DFT results

[PBE0@PBE] MgHf2O5 (001) (Cmcm), 15.7 Å thick film: theoretical band gap Eg = 5.93 eV
[PBE0@PBE] MgSn2O3 (P21/m), (010) surface, 6.0 Å film: theoretical band gap Eg = 2.77 eV
[PBE0@PBE] CdZnTe2 (R3m): theoretical band gap Eg = 2.03 eV
[HSE06@PBE] InTe (P63/mmc): theoretical band gap Eg = 0.71 eV; vs lab value: InTe (P63/mmc): band gap 1.8 eV (film, 2 layers, scanning tunnelling spectroscopy)
[HSE06@PBE] monoclinic HfO2 (P21/c), (010) surface, 7.8 Å film: theoretical band gap Eg = 3.36 eV; vs lab value: bulk HfO2 (P21/c): band gap 5.9 eV
[HSE06@PBE] Al2InGaTeSe3 (Cm): theoretical band gap Eg = 1.59 eV
[hybrid DFT (HSE06)] SnSiO4, thin (010)-oriented layer, approximately 9 Å in thickness, {100}-oriented in the parent tetragonal frame, selenium in place of the outermost oxygen: theoretical band gap Eg = 1.58 eV
[HSE06@PBE] TaPO5, thin (100)-oriented layer, slab thickness of about 10 Å, indexed in the ordered cell, O atoms nearest the surface replaced with Se: theoretical band gap Eg = 2.04 eV